Simulation summary

compound & symmetry & case & measured & functional & remark & result \\
\hline
cerium monosilicide & Pnma, orthorhombic & (010) facet, 3.8 Å film & - & PBEsol & - & surface energy per unit area 1.26 J/m^2 \\
Hf$_2$TiGeO$_8$ & P2/m, monoclinic & La substitutional on Hf (LaHf), 1 in 4 & - & LDA & - & net spin magnetisation per cell 0.998 Bohr magnetons; largest on-site spin moment 0.631 Bohr magnetons \\
Cs$_2$ZnS$_2$ & Ibam, orthorhombic & - & - & r2SCAN & - & a 7.273 Å; cell parameter along the b axis 13.92 Å; lattice parameter c 6.389 Å \\
MoRu$_5$ & P$\bar{6}$m2, hexagonal & W substitutional on Mo (WMo), 16.7% W & - & r2SCAN & doubtful: differences from other cells or methods may come from unequal k-meshes, smearings or other settings & a 2.722 Å; lattice parameter c 25.93 Å \\
Fe3PtNi3 & I4mm & (100) surface, 3.8 Å film & - & HSE06 & doubtful: the cell's symmetry or starting geometry may have kept it from a lower structure & work function φ 3.94 eV \\
orthorhombic LaTiO3 & Pnma & - & - & LDA & - & electronic DOS in a window of about ±0.4 eV centered on the Fermi energy 0.433 states/eV per atom \\
Ga2TeSe & C2/m & - & - & rVV10 & - & shear modulus (VRH average) 14.69 GPa; modulus of elasticity (Hill average) 37.43 GPa; Poisson's ratio (Voigt–Reuss–Hill average) 0.274 \\
RuNi$_5$Al$_6$ & Cmmm, orthorhombic & (010) facet, 12.3 Å film & - & r2SCAN & - & work function φ 4.87 eV \\
LaU$_3$As$_4$ & Pm$\bar{3}$m, cubic & - & - & HISS & - & calculated E$_g$ 0.00 eV \\
Sr$_3$BiS$_4$ & I4/mmm, tetragonal & - & - & HSE06 & - & electronic DOS in a window of about ±0.2 eV centered on the Fermi energy 0.111 states/eV per atom \\
TaNb$_5$As$_3$P$_3$ & Imm2, orthorhombic & neutral missing Nb atom (VNb) (site 2 of 5), 48-atom cell & - & r2SCAN & - & average outward displacement of the defect's nearest neighbors -0.010 Å; maximum host-atom displacement Δr$_{max}$ 0.093 Å \\
IrPtCo$_6$Si$_4$ & Pm, monoclinic & - & - & r2SCAN & doubtful: it includes the strain energy of another functional's geometry & E$_{form}$ -0.38 eV atom⁻¹ \\
Mg4In4Sn & I4/mmm & (001) surface, 8.8 Å film & - & r2SCAN & - & work function φ 3.94 eV \\
ordered Cs$_{0.5}$Rb$_{0.5}$VN$_2$ & F$\bar{4}$3m, cubic & - & - & PET-OMAD-S (machine-learned potential) & - & shear modulus (VRH average) 38.26 GPa; modulus of elasticity (Hill average) 102.9 GPa; elastic stiffness constant C$_{11}$ 142.6 GPa; elastic stiffness constant C$_{12}$ 95.11 GPa; elastic stiffness constant C$_{44}$ 52.70 GPa; Poisson's ratio (Voigt–Reuss–Hill average) 0.345 \\
magnesium metagermanate ilmenite & - & Ru substitutional on Ge (RuGe), 25% Ru & undoped MgGeO3 (Pbca): optical gap = 5.68 eV (polycrystal, 295 K, diffuse reflectance) & HSE06 & - & calculated maximum bandgap in the neighbourhood of the Fermi energy 1.935 eV; calculated HOMO-LUMO energy gap ΔE$_{HL}$ 1.935 eV; net spin magnetisation per cell 2 Bohr magnetons; largest on-site spin moment 1.615 Bohr magnetons \\
As$_2$SSe$_2$ & C2/m, monoclinic & Sb substitutional on Se (SbSe) (3-fold site), 1 in 12 & undoped As2SSe2 (amorphous): optical gap = 1.94 eV & LDA & - & calculated maximum bandgap in the neighbourhood of the Fermi energy 0.384 eV; calculated HOMO-LUMO energy gap ΔE$_{HL}$ 0.000 eV \\